Ba3(UO2)2(As2O7)(AsO4)2 (C2/c): theory against experiment

Volume: lab: 15.69 Å³/atom (293 K, diffraction) | calculated: r2SCAN+rVV10 15.48 Å³/atom; r2SCAN meta-GGA 15.84 Å³/atom